Calculations on a Cl atom occupying a S lattice site (Cl$_\text{S}$) in hexagonal CdS (substitution level 1/18) with PET-OMat-S+D3(BJ) (machine-learned potential) yield a substitution energy of -0.1 eV.
With r2SCAN, we obtain for a neutral vanadium interstitial in NbVMo$_2$S$_8$ in P$\bar{6}$m2 (36-site supercell) a density of states within about 0.4 eV of the Fermi level of 0.331 states/eV per atom, a spin polarisation near the Fermi level of 1.81 %, a net spin moment of the cell of 4.759 μB and a largest spin moment on one atom of 1.856 μB.
With WC, we obtain for the (10$\bar{1}$0) face of wurtzite BP (t$_{film}$ = 11.0 Å) (remark: doubtful: it includes the strain energy of another functional's geometry) a surface energy of 1.7 J/m².
With LDA, we obtain for the (001) face of rock-salt TiC (t$_{film}$ = 6.5 Å) a density of states within about 0.2 eV of the Fermi level of 0.194 states/eV per atom.
With HSE06@PBE, we obtain for MoSeTe in P$\bar{3}$m1 a calculated band gap of 0.8 eV.
With PBE, we obtain for a neutral Mg vacancy (site 3 of 3) in Mg4SnSi3N8 in C2 (32-atom cell) a net spin moment of the cell of 2 μB and a largest spin moment on one atom of 0.309 μB.
With PBEsol, we obtain for the (11$\bar{2}$0) face of Si$_3$CGe$_2$ in P3m1 (t$_{film}$ = 7.3 Å) a work function of 4.7 eV.
With PBEsol, we obtain for the (11$\bar{2}$0) face of CdSiNSb in P3m1 (t$_{film}$ = 3.9 Å) (remark: doubtful: it includes the strain energy of another functional's geometry) a surface energy of 0.4 J/m².
Calculations on ordered Al$_{0.75}$In$_{0.25}$N in Cm with r2SCAN yield a shortest distance between two atoms of 1.853 Å.
With PET-OMat-S+D3(BJ) (machine-learned potential), we obtain for a 2D sheet of LaOBiS$_2$ in P4/nmm (number of layers: 2) a cleavage energy of 0.7 J/m².
With HSE06, we obtain for ordered Mg$_{0.5}$Cd$_{0.5}$Te in R3m (biaxial ε$_∥$ = +0.75% in (0001) ∥ {111}_cubic) a calculated widest gap near the Fermi level of 2.149 eV and a calculated gap between filled and empty levels of 2.149 eV.
Calculations on the (010) surface of Li2TaNbO6 in Amm2 (13.1 Å film) with HSE06@PBE yield an ionization energy of 8.9 eV.
With PBE, we obtain for Bi2Sb2PO4Cl in Cm an electron effective mass of 0.45 electron masses.
With PBEsol, we obtain for the (110) face of RuCoAl$_2$ in P4/mmm (t$_{film}$ = 6.2 Å) a surface energy of 2.5 J/m².
With PBEsol, we obtain for MnBiSe$_2$I in C2/m a density of 6.909 g/cm³, a mean distance to the nearest neighbour of 2.704 Å, a lattice constant a of 13.18 Å, a lattice constant b of 4.067 Å, a lattice constant c of 9.847 Å and a β of the conventional cell of 91.59 °. In experiments on it, a = 13.428, b = 4.112, c = 10.13 Å (single crystal, single-crystal diffraction, on the paper's own axes).
With EAM (force field), we obtain for NiPt2Fe3 in C2/m a transverse speed of sound in a polycrystal of 1.663 km/s and an elastic Debye temperature of 245.6 K.
Calculations on ZrTiNb in P-6m2 with LDA (remark: doubtful: it includes the strain energy of another functional's geometry) yield an energy of mixing from ZrTi2 and ZrNb2 in the P-6m2 structure of 29.05 meV/atom.
Calculations on a 2D sheet of BiSbS$_3$ in P2$_1$/m (number of layers: 3) with LDA yield a calculated band gap of 0.5 eV.
Calculations on a 2D sheet of WMoS$_2$Se$_2$ in Cm (number of layers: 2) with PBE+D3(BJ) yield a calculated smallest direct gap of 1.569 eV. When WMoS2Se2 (alloy, P63/mmc) is measured, the optical gap is 1.74 eV (nanostructure, UV-Vis absorbance).
Calculations on the (0001) face of hcp Y (t$_{film}$ = 13.9 Å) with PBEsol yield a work function of 3.3 eV. In the lab, Y (P63/mmc) shows a work function of 3.1 eV (photoelectric measurement).
Calculations on Fe5CoRhPd3 in P4mm with PBE yield a density of states within about 0.4 eV of the Fermi level of 0.954 states/eV per atom, a spin polarisation near the Fermi level of -45.95 %, a largest spin moment on one atom of 3.050 μB and an energy of mixing from Fe5Co2Pd3 and Fe5Rh2Pd3 in the P4/mmm structure of -0.801 meV/atom.
With PBEsol, we obtain for the (110) surface of tetragonal SiS2 in I-42d (17.1 Å film) an electron affinity of 4.0 eV.
With MACE-MPA-0 (machine-learned potential), we obtain for the (101) face of C16 Zr$_2$Ni in I4/mcm (t$_{film}$ = 4.1 Å) a surface energy of 1.7 J/m².
Calculations on the (11-20) surface of wurtzite BeTe in P63mc (12.0 Å film) with PBE yield a surface energy of 0.4 J/m².
With PBE, we obtain for CsRbPtCl$_6$ in F$\bar{4}$3m a longitudinal speed of sound in a polycrystal of 2.150 km/s, a transverse speed of sound in a polycrystal of 1.205 km/s and an elastic Debye temperature of 126.7 K.
Calculations on the (100) face of ordered Cd$_{0.5}$Zn$_{0.5}$O in Pmn2$_1$ (t$_{film}$ = 5.1 Å) with PBEsol yield an ionization energy of 5.8 eV.
With r2SCAN, we obtain for a C atom occupying a N lattice site (C$_\text{N}$) in Al$_2$GaBNP$_3$ in Amm2 (substitution level 1/4) (remark: doubtful: it includes the strain energy of another functional's geometry) a substitution energy of 2.6 eV.
Calculations on the (110) face of SrCd in Pm$\bar{3}$m (t$_{film}$ = 16.9 Å) with LDA (VWN) yield a calculated band gap of 0.0 eV.
With MACE-MPA-0 (machine-learned potential), we obtain for a neutral Nb vacancy in NbO2 in I41/a (24-atom cell, O-rich) a formation energy of -5.5 eV.
With r2SCAN, we obtain for a neutral Ba vacancy in BaAu2 in P6/mmm (36-atom cell) a mean outward shift of the defect site's first shell of neighbours of 0.009 Å and a largest shift of a host atom of 0.079 Å.
With PBE, we obtain for the (001) face of Si-III (hydrogen-terminated film, 13.3 Å thick) an electron affinity of 4.2 eV.
Calculations on NbReSi$_4$ in C2/m with PET-OMat-S (machine-learned potential) yield a lowest optical phonon at the zone centre (negative if imaginary) of 154.6 cm⁻¹.